Computed values

trigonal HfSnGeS6 (P312, no. 149)
functional: r2SCAN+rVV10
theoretical band gap: 0.84 eV

CsZn2As2 (I4/mmm)
functional: r2SCAN+rVV10
theoretical band gap: 0.00 eV

BaMg2BiSb (P3m1)
functional: HSE06
theoretical band gap: 1.26 eV

tetragonal CsTl2TaTe4 (I-42m, no. 121)
functional: HSE06
theoretical band gap: 2.37 eV

chalcopyrite copper aluminum disulfide (I-42d, no. 122)
functional: DD-RSH-CAM with spin-orbit coupling
theoretical band gap: 4.01 eV
experiment: band gap = 3.49 eV (chalcopyrite, direct)

monoclinic LiSr2Cu3Se4 (P21/m, no. 11)
functional: HSE06
theoretical band gap: 1.88 eV

TlBiO2(NO3)2 (P2221)
functional: HSE06
theoretical band gap: 2.60 eV

monoclinic Tl2Re3Se6 (C2/c, no. 15)
functional: r2SCAN
theoretical band gap: 1.24 eV

rhombohedral Sc2CBr2 (R-3m, no. 166)
functional: QSGW
theoretical band gap: 2.22 eV

tetragonal NaCuH2 (I-42d, no. 122)
functional: HSE06
theoretical band gap: 2.70 eV

defect chalcopyrite HgAl2Se4 (I-4)
functional: HSE06
theoretical band gap: 2.46 eV

TlCu5Se3 (P21/m)
functional: r2SCAN
theoretical band gap: 0.41 eV

monoclinic CaPb(OH)4 (P2/m, no. 10)
functional: HSE06
theoretical band gap: 3.37 eV

rhombohedral GeNF (R-3m, no. 166)
functional: HSE06
theoretical band gap: 4.76 eV

orthorhombic CsH (cesium hydride) (Cmcm, no. 63)
functional: HSE06
theoretical band gap: 3.46 eV
experiment: CsH (Fm-3m): band gap = 4.4 eV (at zero pressure)

monoclinic Cu2GaAlO4 (C2/m, no. 12)
functional: HSE06
theoretical band gap: 2.94 eV
experiment: CuAl0.5Ga0.5O2 (alloy, R-3m): band gap = 2.84 eV (optical absorption)